Computed values

With DFT (PBE), we obtain for WRu2Al (Fm-3m) (on the lattice of WFe2Al) a DOS near E_F (about ±0.2 eV) of 0.796 states/eV per atom and an average Fermi velocity of 3.063 10⁵ m/s.
Calculations on Ga3BP3Sb (P3m1) with PET-OMat-S (machine-learned potential) yield an atomic volume of 20.2 Å³/atom.
Calculations on Co2GaAl (P4/mmm) (-0.8% biaxial strain in the (100) plane) with optB88-vdW yield a frequency of the lowest Γ-point optical mode (negative values denote imaginary frequencies) of 158.3 cm-1.
With PBE+D3(BJ), we obtain for LuLaTe6 (Amm2) (ε_[100] = +2.4%, uniaxial) a DOS near E_F (about ±0.2 eV) of 0.259 states/eV per atom, an energy difference ΔE with respect to the unstrained lattice of 2.123 meV atom⁻¹ and a uniaxial stress (+ tensile, − compressive) of 1.110 GPa.
Calculations on CrTi2HfN4 (Pmmm) (+2% biaxial strain parallel to (001)) with rVV10 yield a net magnetic moment μ of 0.22 μB/atom.
Calculations on BaFe2SnO6 (R3) with rigid-ion Morse (force field) yield a G_VRH of 67.98 GPa, an aggregate Young's modulus Y (VRH) of 176.8 GPa, an elastic tensor component C11 of 279.1 GPa, an elastic tensor component C12 of 116.7 GPa, an elastic tensor component C13 of 80.88 GPa and an elastic tensor component C33 of 227.9 GPa.
Calculations on SrZn2Ga2 (P4/nmm) with SevenNet-l3i5 (machine-learned potential) yield an atomic volume of 20.9 Å³/atom.
Calculations on In2SeS (P-3m1) with PBE+D3(BJ) yield a computed direct band gap of 0.555 eV.
With HSE06 hybrid DFT, we obtain for a 2D slab of CuTe2Cl an ionization energy of 5.85 eV.
Calculations on MgAl2SnO6 (R32) with DFT (PBEsol) yield a hole effective mass (harmonic mean over directions) of 0.651 m_0.
Calculations on ThIr5 (P6/mmm) with DFT (PBEsol) yield a formation energy of -0.37 eV/atom.
With SevenNet-l3i5 (machine-learned potential), we obtain for PbLa2ZrO6 (I-42m) a frequency of the lowest Γ-point optical mode (negative values denote imaginary frequencies) of -269.5 cm-1.
Calculations on ZrTi3O8 (Immm) (+2% biaxial strain in the (001) plane) with DFT (PBEsol) yield an atomic volume of 11.3 Å³/atom.
With MACE-MPA-0 (machine-learned potential), we obtain for wurtzite AlP (P63mc) (+1% biaxial strain parallel to (0001)) a frequency of the lowest Γ-point optical mode (negative values denote imaginary frequencies) of 109.6 cm-1.
Calculations on MgVCrO4 (Imma) with PET-OMat-S (machine-learned potential) yield a frequency of the lowest Γ-point optical mode (negative values denote imaginary frequencies) of 180.8 cm-1.
With DFT (PBEsol), we obtain for RuCoPd2Si8 (P4mm) a DOS near E_F (about ±0.4 eV) of 0.296 states/eV per atom.
Calculations on Ca2TiCrO6 (P4/mmm) with PET-OMat-S (machine-learned potential) yield an elastic tensor component C44 of 92.45 GPa.
With PET-OMAD-S+D3(BJ) (machine-learned potential), we obtain for Mg3SeTe2 (P3m1) an atomic volume of 29.6 Å³/atom.
Calculations on PtCuAl (F-43m) with DFT-LDA yield a frequency of the lowest Γ-point optical mode (negative values denote imaginary frequencies) of 181.3 cm-1.
Calculations on Ge2C3 (R3m) (at a pressure of 4 GPa) with rVV10 yield a volumetric strain of -4.232 %.
Calculations on Ba2LaRuO6 (P-1) with HSE06@PBE yield a largest on-site spin moment of 1.990 μ_B. In experiments on it, the ordered moment is 1.96 μB (powder, for Ru, neutron diffraction).
With r²SCAN+D3(BJ), we obtain for InS (Fm-3m) (remark: doubtful: it includes the strain energy of another functional's geometry) a formation energy of -0.60 eV/atom. Experimentally, InS (Pnnm) has a formation enthalpy of -0.7157 eV/atom (298.15 K).
With DFT (PBE), we obtain for SnSi3CGe3 (R3m) a formation energy of 0.30 eV/atom.
Calculations on ZrMoSi4 (P2) (ε_[001] = -1.6%, uniaxial) with DFT (PBE) yield a longest center-to-vertex distance in the Zr coordination polyhedron of 3.311 Å and a mean ε_trans of 0.320 %.